Zr2HfSe6 (C2/m), +1.6% axial strain in the [100] direction by SevenNet-l3i5+D3(BJ) (machine-learned potential) -> atomic volume 25 Å³/atom
MoW3S8 (Imm2), (010) biaxial strain, ε = -1% by PET-OMat-S+D3(BJ) (machine-learned potential) -> atomic volume 17 Å³/atom
aluminum arsenide (AlAs) by r2SCAN+D4 -> atomic volume 23 Å³/atom; vs measured: volume 22.67 Å³/atom (diffraction)
GaInCu2O4 (P-6m2), +0.75% axial strain in the [0001] direction by BLYP+D3(BJ) -> atomic volume 13 Å³/atom
Mg2Cd4S5Te (P3m1) by DFT-PBE -> atomic volume 27 Å³/atom
zinc telluride (ZnTe), (001) biaxial strain, ε = -1% by bond-order (force field) -> atomic volume 27 Å³/atom; vs measured: unstrained ZnTe (F-43m): volume 28.22 Å³/atom (diffraction)
B1 tantalum monocarbide by r2SCAN+rVV10 -> atomic volume 11 Å³/atom; vs measured: volume 11.04 Å³/atom (diffraction)
Ga3AlN3P (P3m1) by DFT (LDA) -> atomic volume 13 Å³/atom
Sb4TeSe (P-3m1), +2.25% uniaxial strain along [0001] by PET-OMat-S (machine-learned potential) -> atomic volume 31 Å³/atom
Ga2InN3 (Cmc21) by DFT-PBEsol -> atomic volume 13 Å³/atom
MgSiSb2 (I-42d) by PET-OMAD-S (machine-learned potential) -> atomic volume 30 Å³/atom
Zn3CaO4 (Amm2) by DFT-PBE -> atomic volume 14 Å³/atom